Calculated properties

According to hybrid DFT (HSE06), a (100)-oriented surface of YCuSe2 (C2/m) (Cu-terminated, with Se beneath, from the bulk band edges) has an ionisation energy of 5.64 eV.
At the hybrid DFT (HSE06) level, a (11-1)-oriented surface of Sr5Ge2N6 (C2/c) (Sr-terminated, with N beneath, from the bulk band edges) shows an ionisation energy of 2.85 eV.
According to DFT (r2SCAN), a (010)-oriented surface of barium zinc pyrophosphate (P-1) (ZnO2-terminated, with O beneath, from the bulk band edges) has an ionisation energy of 7.25 eV.
At the r2SCAN+rVV10 level, a (010)-oriented surface of Sr5Al2As6 (Pbam) (Sr-terminated, with Sr and As beneath, from the bulk band edges) shows an ionisation energy of 1.86 eV.
At the hybrid DFT (HSE06) level, the (331) surface of cubic Rb2TiF6 (Fm-3m) (ending in 2 F over RbF, from the bulk band edges) shows an ionisation energy of 10.16 eV.
According to hybrid DFT (HSE06), a (10-11)-oriented surface of CsSb(PO4)2 (P-3) (terminated by a half-occupied layer of Cs, with O beneath, from the bulk band edges) has an ionisation energy of 8.58 eV.
According to hybrid DFT (HSE06), the (011) surface of Pb6CdTeO10 (C2221) (ending in O (out of CdO) over 2 Pb (out of Pb2O2), 2 O (out of Pb2O2), PbO, Cd (out of CdO) and O, from the bulk band edges) has an ionisation energy of 5.99 eV.
According to DFT (r2SCAN), a (110)-oriented surface of boron oxide-II (BO-terminated, with O beneath, from the bulk band edges) has an ionisation energy of 8.32 eV.
At the DFT (r2SCAN) level, a (10-10)-oriented surface of barium tetragermanate (P321) (GeO2-terminated, with GeO2 beneath, from the bulk band edges) shows an ionisation energy of 8.52 eV.
At the hybrid DFT (HSE06) level, a (0001)-oriented surface of tysonite lanthanum fluoride (P-3c1) (terminated by 3 F, with F beneath, from the bulk band edges) shows an ionisation energy of 10.24 eV. As measured, LaF3 (P-3c1) has an ionisation energy of 11.7 eV (film, ultraviolet photoemission threshold).
At the DFT (r2SCAN) level, the (100) surface of defect chalcopyrite ZnGa2Se4 (I-4) (ending in half a plane of Se over ZnGa2, from the bulk band edges) shows an ionisation energy of 6.67 eV.
At the hybrid DFT (HSE06) level, a (010)-oriented surface of Ca2Ru2O7 (Ima2) (terminated by a half-occupied layer of O, with a half-occupied layer of Ca2Ru2, a half-occupied layer of O and O beneath, from the bulk band edges) shows an ionisation energy of 6.41 eV.
According to r2SCAN+U, the (100) surface of Th2S3-type Ti2O3 (Pnma) (ending in O over Ti, from the bulk band edges) has an ionisation energy of 4.63 eV.
At the DFT (r2SCAN) level, a (111)-oriented surface of kieserite-type ZnSeO4·H2O (O-terminated, with O beneath, from the bulk band edges) shows an ionisation energy of 8.30 eV.
At the hybrid DFT (HSE06) level, a (102)-oriented surface of Cu2BeSiS4 (I-42m) (Cu2BeSiS4-terminated, with Cu2BeSiS4 beneath, from the bulk band edges) shows an ionisation energy of 6.11 eV.
According to hybrid DFT (HSE06), a (001)-oriented surface of KNaNdNbO5 (P4/nmm) (terminated by a half-occupied layer of K, with O beneath, from the bulk band edges) (remark: 4f levels left out) has an ionisation energy of 5.09 eV.
At the r2SCAN+rVV10 level, a (110)-oriented surface of Ba2Al2S5 (C2/c) (BaAl-terminated, with 2 S beneath, from the bulk band edges) shows an ionisation energy of 4.74 eV.
At the hybrid DFT (HSE06) level, a (100)-oriented surface of CaGe4O9 (C2) (O-terminated, with Ge (out of GeO), O (out of GeO) and O beneath, from the bulk band edges) shows an ionisation energy of 9.31 eV.
According to hybrid DFT (HSE06), a (100)-oriented surface of Ba3Sb4 (Fdd2) (terminated by 2 Sb, with 3 Ba beneath, from the bulk band edges) has an ionisation energy of 3.84 eV.
At the hybrid DFT (HSE06) level, a (114)-oriented surface of ordered Hf0.5Zr0.5O2 (I41/a) (terminated by 4 O, with HfZr beneath, from the bulk band edges) shows an ionisation energy of 9.00 eV.
According to r2SCAN+U, a (110)-oriented surface of Y3WO7 (C2221) (terminated by a half-occupied layer of O, with 2 O and Y beneath, from the bulk band edges) has an ionisation energy of 4.78 eV.
At the DFT (r2SCAN) level, a (110)-oriented surface of Sr2MgRhO6 (I4/m) (Sr2O2-terminated, with O beneath, from the bulk band edges) shows an ionisation energy of 4.53 eV.
According to hybrid DFT (HSE06), a (100)-oriented surface of Y4GeO8 (Pnma) (terminated by 2 O, with Y and Ge beneath, from the bulk band edges) has an ionisation energy of 6.64 eV.
According to r2SCAN+rVV10, the (001) surface of CsOH·3H2O (P21/c) (ending in CsH over O, from the bulk band edges) has an ionisation energy of 5.39 eV.
According to DFT (r2SCAN), a (01-12)-oriented surface of boron subphosphide (R-3m) (B-terminated, with 2 B beneath, from the bulk band edges) has an ionisation energy of 6.22 eV.
According to hybrid DFT (HSE06), the (101) surface of Ga4SnSb2Se (I-42m) (ending in Ga over Se, from the bulk band edges) has an ionisation energy of 4.60 eV.
According to r2SCAN+rVV10, a (001)-oriented surface of Ag2In2TeSe3 (C2) (Se-terminated, with In beneath, from the bulk band edges) has an ionisation energy of 5.63 eV.
At the r2SCAN+rVV10 level, a (112)-oriented surface of Ba2Ca2BiSbS (I4mm) (terminated by a half-occupied layer of S, with Sb beneath, from the bulk band edges) shows an ionisation energy of 4.15 eV.
According to DFT (r2SCAN), a (10-10)-oriented surface of Bi2Mg4O9 (P-3c1) (O-terminated, with Mg2O, O, O and Bi2O beneath, from the bulk band edges) has an ionisation energy of 6.89 eV.
According to DFT (r2SCAN), the (101) surface of Ga2GeSe (I-42d) (ending in half a plane of Ga over Se, from the bulk band edges) has an ionisation energy of 4.97 eV.
At the hybrid DFT (HSE06) level, a (001)-oriented surface of Nb2Rh2GaSb (I-42d) (terminated by 2 Rh, with Nb2GaSb beneath, from the bulk band edges) shows an ionisation energy of 4.73 eV.
At the DFT (r2SCAN) level, a (10-10)-oriented surface of SrAs2O6 (P-31m) (terminated by a half-occupied layer of SrO2, with As beneath, from the bulk band edges) shows an ionisation energy of 7.02 eV.